Simulation summary

r2SCAN+D4 predicts that AuSBr (P21/c, #14) has a calculated difference between the minimum direct gap and the fundamental band gap of the freestanding monolayer of 0.00 eV, an ionisation energy of a free-standing layer of 7.20 eV, a vacuum potential step across an isolated monolayer of 0.00 eV, a calculated bandgap difference ΔE_g (isolated layer minus bulk crystal) of -0.01 eV and an areal magnetization of an isolated monolayer of 0 μB per nm².
r2SCAN gives Zr6FeSb2 (P-62m, #189) (NSP calculation) a ρ_calc of 7.35 g cm⁻³, a cohesive energy of 5.40 eV per atom and a DOS at the Fermi level of 0.926 per eV per atom.
PBE predicts that half-Heusler UNiSn has a ρ_calc of 10.53 g cm⁻³, a cohesive energy of 4.92 eV per atom and a DOS at the Fermi level of 1.871 per eV per atom.
r2SCAN predicts that BaPtSc2O5 (P4/mbm, #127) has a formation enthalpy of -2.8 eV per atom.
r2SCAN gives RbCuF3 (Pbam) a ρ_calc of 4.91 g cm⁻³, a decomposition energy ΔE_d (compound minus competing phases) of 29 meV/atom and a cohesive energy of 3.81 eV per atom.
the Hubbard-I limit (on PBEsol, with multiplets scaled to measurement) gives CeNiGeN (P4/nmm, #129) a valence of the f ion in the Hubbard-I limit of 3 and a valence-band-to-f charge-transfer energy in the Hubbard-I approximation of 4.5 eV.
r2SCAN+U gives CsLaFeO3 (P63/mmc, #194) a ρ_calc of 5.24 g cm⁻³ and a decomposition energy ΔE_d (compound minus competing phases) of 58 meV/atom.
r2SCAN+rVV10 predicts that La2NCl3 (Ibam, #72) has a net magnetization of 0.0 μB per atom.
r2SCAN+rVV10 predicts that CsInSnTe4 (I-4) has a bulk modulus B_0 of 12 GPa.
r2SCAN predicts that Na8Fe3S8 (C2, #5) has a ρ_calc of 2.48 g cm⁻³ and a cohesive energy of 3.52 eV per atom.
r2SCAN predicts that Zn3HfTaN5 (P21) has a ρ_calc of 8.07 g cm⁻³, a decomposition energy ΔE_d (compound minus competing phases) of 19 meV/atom and a cohesive energy of 5.13 eV per atom.
r2SCAN gives U2Ta6N9 (C2/m, #12) a net magnetization of 0.2 μB per atom.
r2SCAN predicts that Rb2AuF4 (I4/mmm, #139) has a formation enthalpy of -2.1 eV per atom.
r2SCAN+U gives FeMo2O4 (C2/m, #12) a net magnetization of 0.0 μB per atom.
r2SCAN gives CaNiPb (Pnma, #62) a net magnetization of 0.0 μB per atom.
r2SCAN+D4 predicts that CuF2 (copper(II) fluoride) (P42/n, #86) has a formation enthalpy of -1.8 eV per atom. In the lab, CuF2 (P21/c) shows a formation enthalpy of -549.2 kJ/mol (298 K).